Q: What does HISS give for Ba₄Cu₂AsP (space group P2/m, no. 10)?
A: The average volume per atom is 39.0 A^3/atom.

Q: What does AM05 give for Mg3BN3 (space group P63/mmc)?
A: The average volume per atom is 12.4 A^3/atom.
As measured, Mg3BN3 (P63/mmc) has a volume of 12.46 Å³/atom (diffraction).

Task: estimate the HSE result for MgHg₃SeTe₃ (space group R3m, no. 160) (-0.8% biaxial strain in the (0001) plane).
Answer: average volume per atom 33.1 A^3/atom

Q: What does SevenNet-0+D3(BJ) (machine-learned potential) give for InGa₃S₂Se₄ (space group P1, no. 1)?
A: The average volume per atom is 24.3 A^3/atom.

Q: What does rVV10 give for Sn₂S₂SeTe (space group P1, no. 1)?
A: The average volume per atom is 26.9 A^3/atom.

Task: estimate the HSE result for Y₂MoO₂ (space group I4/mmm, no. 139) (remark: not the ground state).
Answer: average volume per atom 18.8 A^3/atom

Q: What does MS-PBEl give for SrHg₂Mg₂ (space group I4/mmm, no. 139)?
A: The average volume per atom is 26.8 A^3/atom.

Q: What does GGA-PBEsol give for Mg2Cu3In (space group Cmmm)?
A: The average volume per atom is 15.3 A^3/atom.

Task: estimate the r²SCAN result for MgRuPb₂O₆ (space group C2/m, no. 12) (remark: doubtful).
Answer: average volume per atom 12.3 A^3/atom

Q: What does r2SCAN+SOC give for Zn3STe2 (space group P63mc)?
A: The average volume per atom is 25.5 A^3/atom.

Task: estimate the PET-MAD-S 1.6+D3(BJ) (machine-learned potential) result for layered hexagonal MgMoN₂.
Answer: average volume per atom 9.5 A^3/atom
In the lab, it shows a volume of 9.68 Å³/atom (298 K, diffraction).

Task: estimate the HSE result for LaYPt2 (space group Amm2).
Answer: average volume per atom 23.7 A^3/atom

Task: estimate the PET-OMAD-S (machine-learned potential) result for Ru₃WO₈ (space group Immm, no. 71).
Answer: average volume per atom 10.6 A^3/atom

Q: What does r²SCAN give for MgSn₂HgTe₄ (space group P2/m, no. 10)?
A: The average volume per atom is 29.9 A^3/atom.

Q: What does rev-vdW-DF2 give for monoclinic indium orthoniobate?
A: The average volume per atom is 12.4 A^3/atom.
In experiments on InNbO4 (P2/c), the volume is 11.96 Å³/atom (diffraction).

Task: estimate the HSE12s+SOC result for BaAu₅Zn (space group I4̄m2, no. 119).
Answer: average volume per atom 20.6 A^3/atom

Task: estimate the BEEF-vdW result for Ta₄NiCo (space group I422, no. 97) (+0.5% uniaxial strain along [001]).
Answer: average volume per atom 15.7 A^3/atom

Q: What does SG4 give for MoRu (space group Pmmn, no. 59)?
A: The average volume per atom is 14.4 A^3/atom.

Q: What does PET-OMat-S (machine-learned potential) give for ordered AlP₀.₈As₀.₂ (space group I4̄m2, no. 119) (at 2 GPa)?
A: The average volume per atom is 20.9 A^3/atom.

Q: What does HISS+SOC give for GaAlB2Sb4 (space group Amm2)?
A: The average volume per atom is 22.8 A^3/atom.

Q: What does r²SCAN give for CrB₃ (space group R3̄m, no. 166)?
A: The average volume per atom is 7.9 A^3/atom.

Q: What does PET-OMat-S (machine-learned potential) give for NaLiAg₂HfS₄ (space group P4̄2m, no. 111) (+2% biaxial strain in the (001) plane)?
A: The average volume per atom is 25.9 A^3/atom.

Q: What does LDA give for CaLaTeSe (space group R3m)?
A: The average volume per atom is 28.0 A^3/atom.

Q: What does r2SCAN+D3(BJ) give for silver aluminum disulfide (AgAlS₂) (space group P3m1, no. 156) (-1% biaxial strain in the (10-10) plane)?
A: The average volume per atom is 17.8 A^3/atom.
When unstrained AgAlS2 (P3m1) is measured, the volume is 18.14 Å³/atom (diffraction).

Task: estimate the HSE result for Ni₂In₃ (space group P3̄m1, no. 164) (+1.6% uniaxial strain along [11-20]).
Answer: average volume per atom 17.7 A^3/atom
In the lab, unstrained Ni2In3 (P-3m1) shows a volume of 17.65 Å³/atom (diffraction).

Q: What does r2SCAN+rVV10 give for TiTaCr₄ (space group F4̄3m, no. 216)?
A: The average volume per atom is 13.3 A^3/atom.

Task: estimate the PBEsol+D3(BJ) result for MgAlGaSnAs₄ (space group I4̄, no. 82) (at 1 GPa).
Answer: average volume per atom 24.0 A^3/atom

Q: What does mBEEF give for Sr2GeO4 (space group Ama2)?
A: The average volume per atom is 15.9 A^3/atom.

Task: estimate the BLYP result for calcium indium oxide (CaIn₂O₄) (space group Cmcm, no. 63) (+1% biaxial strain in the (100) plane).
Answer: average volume per atom 14.0 A^3/atom

Task: estimate the r2SCAN+D3(BJ) result for HfSiS4 (space group I41/amd).
Answer: average volume per atom 20.6 A^3/atom

Task: estimate the GGA-PBEsol result for Au₂NiGa (space group P4/mmm, no. 123).
Answer: average volume per atom 14.7 A^3/atom

Q: What does LDA give for Sc₂SSe₂ (space group Immm, no. 71) (at 2 GPa)?
A: The average volume per atom is 20.7 A^3/atom.